Computed values

MnF₄ (P4₃32, no. 212) was studied in r2SCAN+U, where its highest magnetic moment on any atom equals 2.36 μB, its μ_0M equals 0.43 T and its energy of the lowest non-ferromagnetic order relative to the ferromagnetic state equals 1 meV per magnetic atom.
Within r2SCAN+U, LiNi₃O₄ (Pm-3m, no. 221) (remark: the magnetic order is undecided) is found to have a highest magnetic moment on any atom of 1.59 μB, a μ_0M of 0.28 T, an abs(P(E_F)) of 33 % and an energy of the lowest non-ferromagnetic order relative to the ferromagnetic state of -1 meV per magnetic atom.
ThRuSi (P4/nmm) was studied in r2SCAN meta-GGA, where its highest magnetic moment on any atom equals 0.06 μB, its μ_0M equals 0.04 T and its abs(P(E_F)) equals 76 %.
RhIrO₄ (Cmmm, no. 65) was studied in r2SCAN meta-GGA (remark: the magnetic order is undecided), where its highest magnetic moment on any atom equals 0.16 μB, its μ_0M equals 0.08 T and its abs(P(E_F)) equals 27 %.
Ti₂TaAgCd (Fmm2, no. 42) was studied in r2SCAN meta-GGA (remark: the magnetic order is undecided), where its highest magnetic moment on any atom equals 0.53 μB, its μ_0M equals 0.01 T, its abs(P(E_F)) equals 1 % and its energy of the lowest non-ferromagnetic order relative to the ferromagnetic state equals -4 meV per magnetic atom.
LiAcH₃ (Pm-3m, no. 221) was studied in r2SCAN meta-GGA, where its highest magnetic moment on any atom equals 0.06 μB, its μ_0M equals 0.05 T, its abs(P(E_F)) equals 0.0 % and its energy of the lowest non-ferromagnetic order relative to the ferromagnetic state equals 4.1 meV per magnetic atom.
Measurements on Ni2MnIn (Fm-3m) find an ordered moment of 3.7 μB (for Mn, 15 K, XMCD) and a saturation moment per atom of 1.1 μB (powder, ground-state spontaneous magnetisation). Ni2MnIn (Fm-3m) was studied in r2SCAN meta-GGA, where its highest magnetic moment on any atom equals 3.85 μB, its μ_0M equals 1.03 T, its abs(P(E_F)) equals 58 % and its energy of the lowest non-ferromagnetic order relative to the ferromagnetic state equals 31 meV per magnetic atom.
MoIrGe (Pnma) was studied in r2SCAN meta-GGA, where its highest magnetic moment on any atom equals 0.96 μB, its μ_0M equals 0.00 T, its abs(P(E_F)) equals 0.0 % and its energy of the lowest non-ferromagnetic order relative to the ferromagnetic state equals -10.7 meV per magnetic atom.
ScFe₄Be₈ (I4/mmm, no. 139) was studied in GGA-PBE, where its highest magnetic moment on any atom equals 0.91 μB, its μ_0M equals 0.26 T, its abs(P(E_F)) equals 17 % and its energy of the lowest non-ferromagnetic order relative to the ferromagnetic state equals 5 meV per magnetic atom.
Within r2SCAN meta-GGA, Na₃YHg₄ (Im-3m, no. 229) (remark: the magnetic order is undecided) is found to have a highest magnetic moment on any atom of 0.25 μB, a μ_0M of 0.00 T and an abs(P(E_F)) of 0.0 %.
Within r2SCAN+rVV10, Ni2SbTe2 (P-3m1) is found to have a highest magnetic moment on any atom of 0.49 μB, a μ_0M of 0.00 T, an abs(P(E_F)) of 0.0 % and an energy of the lowest non-ferromagnetic order relative to the ferromagnetic state of -8 meV per magnetic atom.
Co4Cu3Be2Al3 (P4/mmm) was studied in r2SCAN meta-GGA, where its highest magnetic moment on any atom equals 0.64 μB, its μ_0M equals 0.00 T, its abs(P(E_F)) equals 0.0 % and its energy of the lowest non-ferromagnetic order relative to the ferromagnetic state equals -8 meV per magnetic atom.
Within r2SCAN meta-GGA, ThUBe₂₆ (F432, no. 209) is found to have a highest magnetic moment on any atom of 2.24 μB, a μ_0M of 0.11 T, an abs(P(E_F)) of 12 % and an energy of the lowest non-ferromagnetic order relative to the ferromagnetic state of 6 meV per magnetic atom.
Experiment gives CrCl2 (Pnnm) an ordered moment of 3.86 μB (distorted rutile, for Cr). CrCl2 (Pnnm) was studied in r2SCAN+rVV10, where its highest magnetic moment on any atom equals 3.39 μB, its μ_0M equals 0.00 T and its energy of the lowest non-ferromagnetic order relative to the ferromagnetic state equals -12 meV per magnetic atom.
Within r2SCAN meta-GGA, Ti₄MoSb (P3m1, no. 156) is found to have a highest magnetic moment on any atom of 1.05 μB, a μ_0M of 0.00 T, an abs(P(E_F)) of 0.0 % and an energy of the lowest non-ferromagnetic order relative to the ferromagnetic state of -18 meV per magnetic atom.
ThUOs₄ (F-43m, no. 216) was studied in r2SCAN meta-GGA, where its highest magnetic moment on any atom equals 2.00 μB, its μ_0M equals 0.22 T and its abs(P(E_F)) equals 38 %.